First-principles data

| Compound | Space group | System | Functional | Remark | ω_max(Γ) [cm-1] | observed |
|---|---|---|---|---|---|---|
| PtPdNi2 | R3m | - | EAM (force field) | without LO-TO splitting | 278 | - |
| InGaAlSb3 | P3m1 | - | PET-OMat-S (machine-learned potential) | without LO-TO splitting | 302 | - |
| Pb2CdSSe2 | Immm | - | MACE-MPA-0 (machine-learned potential) | without LO-TO splitting | 195 | - |
| 2H-ScCuO2 | - | - | PBEsol | without LO-TO splitting | 740 | - |
| BaSb2O6 | P-31m | - | PBE | without LO-TO splitting | 623 | - |
| HgZn2SeTe2 | P3m1 | -3.6% biaxial strain in the (0001) plane | Stillinger-Weber (force field) | without LO-TO splitting | 318 | - |
| L12 TaIr3 | Pm-3m | +2.25% biaxial strain in the (001) plane, other dimensions held | vdW-DF-C09 | without LO-TO splitting | 160 | - |
| InAs | - | +2% biaxial strain in the (110) plane | AM05 | without LO-TO splitting | 205 | unstrained InAs (zinc blende, F-43m): highest zone-centre phonon 217.3 cm⁻¹ (300 K, Raman) |
| GeSi2 | I-4m2 | - | GFN1-xTB (tight binding) | without LO-TO splitting | 433 | - |
| TiF2Br2 | Cmmm | - | PBE+D3(BJ) | without LO-TO splitting | 420 | - |
| Na2NiO6 | R-3 | - | PET-OMat-S (machine-learned potential) | doubtful: it relaxed to a cell whose proportions differ from the given one's by over 8%; without LO-TO splitting | 971 | - |
| WC-type TaN | - | +1% biaxial strain in the (0001) plane, other dimensions held | CHGNet 0.3.0 (machine-learned potential) | without LO-TO splitting | 575 | - |
| ordered Ga0.5Al0.5As | P3m1 | - | PET-MAD-S 1.6 (machine-learned potential) | without LO-TO splitting | 379 | - |
| Ni2Si | Fm-3m | - | PET-OMat-S (machine-learned potential) | without LO-TO splitting | 393 | - |
| half-Heusler YPdBi | - | - | PBE | without LO-TO splitting | 153 | - |
| TiO2-II | Pbcn | -1.5% uniaxial strain along [001] | GFN1-xTB (tight binding) | without LO-TO splitting | 709 | unstrained TiO2 (rutile, P42/mnm): highest zone-centre phonon 826 cm⁻¹ (Raman-active B2g mode) |
| Ta3Al3C5 | P6_3/mmc | - | SevenNet-l3i5 (machine-learned potential) | without LO-TO splitting | 864 | - |
| SnIn2S2Te2 | I-4m2 | - | PET-MAD-S 1.6 (machine-learned potential) | without LO-TO splitting | 270 | - |
| KLaHf2O6 | P4/mmm | - | PBE | without LO-TO splitting | 750 | - |
| Rb2Ni3S4 | Fmmm | -2.25% uniaxial strain along [010] | PBEsol | without LO-TO splitting | 386 | - |
| PrN | Fm-3m | - | r²SCAN | without LO-TO splitting | 212 | - |
| ordered Cd0.25Zn0.75O | P4/mmm | - | MACE-MPA-0 (machine-learned potential) | without LO-TO splitting | 495 | - |
| Sn2PbSi5 | Cm | - | MACE-MPA-0 (machine-learned potential) | without LO-TO splitting | 378 | - |
| YGaAl2N4 | Cm | - | PBEsol | without LO-TO splitting | 719 | - |